DFT results

monoclinic TiTa2VS8 in P2/m
functional: HSE06+D3(BJ)
density of states N(E) averaged over approximately EF ± 0.4 eV: 0.196 states/eV per atom
spin polarization near the Fermi level: -2.26 %
maximum site-projected spin moment: 1.731 Bohr magnetons

Ag3TeSe4 in C2/m
functional: PBEsol
density of states N(E) averaged over approximately EF ± 0.4 eV: 0.442 states/eV per atom
configurational energy relative to the ordered C2/m structure containing 42% unlike pairs: -0.018 meV/atom

MgTaCo2 in Fm-3m
functional: r2SCAN
density of states N(E) averaged over approximately EF ± 0.2 eV: 0.347 states/eV per atom
mean Fermi speed: 4.441 10⁵ m/s
spin polarization near the Fermi level: 91.17 %
G_VRH: 97.52 GPa
E_Hill: 246.2 GPa
elastic modulus C11: 280.8 GPa

orthorhombic MnFe2Al3 in Cmmm
functional: MACE-MPA-0 (machine-learned potential)
V/N: 12.2 Å3/atom

rock-salt YSb in Fm-3m
functional: HSE06
calculated band gap Eg: 0.00 eV

Zr5Te4 in I4/m, -4.5% biaxial strain in the (001) plane
functional: PBEsol
density of states N(E) averaged over approximately EF ± 0.2 eV: 0.574 states/eV per atom
energy difference ΔE with respect to the unstrained lattice: 46.74 meV/atom
average in-plane stress (σxx + σyy)/2 (tensile > 0): -6.888 GPa

triclinic Cu2HgPbS3Se in P1, P1 order with 50% unlike pairs
functional: PET-OMAD-S (machine-learned potential)
transverse wave speed cT in a polycrystalline solid: 1.564 km/s
θD^el: 186.6 K

orthorhombic ordered Hg0.25Mg0.5Zn0.25Te in Pmm2
functional: LDA
formation energy from the elements: -0.47 eV/atom

Y2CuO4 in I4/mmm
functional: PBEsol
crystal density: 5.997 g cm⁻³
avg. NN distance rNN: 2.092 Å
cell length a: 3.826 Å
c-axis length: 11.55 Å
⟨d⟩ from the Y site to its 8 NNs: 2.409 Å
expt.: a = 3.86, c = 11.72 Å (powder, X-ray diffraction)

monoclinic ordered Al0.25Ga0.75SCl in Cm
functional: LDA
CBM effective mass: 0.36 m_e

Pu2O2S in P-3m1, +2.4% uniaxial strain along [0001], other dimensions held
functional: optB88-vdW+U
net magnetic moment μ: 2.00 μB/atom

rhombohedral CaGdPTe in R3m
functional: HSE06+SOC
net magnetic moment μ: 1.74 μB/atom

trigonal BiGaWO6 in P312
functional: LDA
hole effective mass (harmonic mean over directions): 0.552 m_e

orthorhombic PtPd5Ni6 in Pmm2
functional: EAM (force field)
V/N: 13.0 Å3/atom

tetragonal ScAuIn5 in P4/mmm
functional: LDA
density of states N(E) averaged over approximately EF ± 0.2 eV: 0.448 states/eV per atom

SrNiO3 in Pm-3m
functional: HSE12s
remark: doubtful
net magnetic moment μ: 0.00 μB/atom